First-principles data

Compound, Space group, Case, Method, Remark, Result, measured
Ag3RhZn4(110) surface, P4/mmm, 4.3 Å film, r2SCAN+D3(BJ)-ATM, doubtful, density of states N(E) averaged over approximately EF ± 0.2 eV 0.313 states/eV per atom, -
Cu4La3P4, Immm, "V_La[0] (14-fold site), 33-atom cell, from the pure elements", MACE-MPA-0 (machine-learned potential), doubtful: it relaxed to a cell whose proportions differ from the given one's by over 8%, formation enthalpy 3.55 eV, -
HfW4Zr, F-43m, -, HSE12s, -, density of states N(E) averaged over approximately EF ± 0.4 eV 0.332 states/eV per atom, -
GeNaO5Sb, C2/c, "Sn_Ge, 1 in 6", r²SCAN, -, a-axis lattice constant 6.751 angstrom; unit-cell parameter b 8.989 angstrom; lattice parameter c 7.276 angstrom; average distance from the dopant site to its 4 nearest neighbors 1.933 angstrom; ΔV/V (per-atom volumes) 1.637 %, -
defect chalcopyrite CdAl2Se4, I-4, -, r²SCAN, -, a-axis lattice constant 5.821 angstrom; lattice parameter c 10.76 angstrom, "a = 5.735 Å (tetragonal, chalcopyrite type)"
Cu6Pt5Zn, Immm, "V_Pt[0] (site 2 of 3), 36-atom cell", GGA-PBEsol, "doubtful: the average over energy may be far from the value at the Fermi level itself, and can even change the other way", density of states N(E) averaged over approximately EF ± 0.4 eV 0.628 states/eV per atom, -
P2Sr, P21/c, "Sb_P (site 2 of 3), 1 in 24", HSE, doubtful: it includes the strain energy of another functional's geometry, substitution energy 0.66 eV, -
LiTl4F5, I4/m, "S substituting for F (2-fold site), 1 in 15", AM05, -, net spin magnetisation per cell 1 Bohr magnetons; maximum atom-resolved spin moment 0.377 Bohr magnetons, -
CO3Sr, Imm2, "B_C, 1 in 8", r²SCAN, -, net spin magnetisation per cell 1 Bohr magnetons; maximum atom-resolved spin moment 0.297 Bohr magnetons, -
Co8Ni, I4/mmm, "C_i[0], 27-atom cell, Ni-rich", SCAN+rVV10, doubtful: it includes the strain energy of another functional's geometry, formation enthalpy 1.99 eV, -
C4NbZr3, Cmmm, "V_C[0] (next to 1 Nb and 5 Zr), 32-atom cell", r²SCAN, -, density of states N(E) averaged over approximately EF ± 0.4 eV 0.230 states/eV per atom, -
Ni3V2(100) surface, Cmcm, 12.6 Å film, r²SCAN, -, average nearest-neighbor distance 2.439 angstrom; vertical distance between the film's topmost and bottommost nuclei 11.44 angstrom; shortest interatomic contact 2.426 angstrom, -
As2SSc6(110) surface, C2/m, 7.0 Å film, optPBE-vdW, -, density of states N(E) averaged over approximately EF ± 0.2 eV 1.536 states/eV per atom, -
FeCo3PtNi3, R-3m, "Zn substituting for Fe, 1 in 4", HSE, doubtful: it includes the strain energy of another functional's geometry, substitution energy 0.32 eV, -
BaCrO4, Cmcm, -, GGA-PBEsol, -, volume 17.5 Å³/atom, BaCrO4 (Pnma): volume 15.38 Å³/atom (diffraction)
Ni4O5Zn(100) surface, C2/m, 4.3 Å film, r²SCAN, not the ground state, calculated energy band gap 0.00 eV, -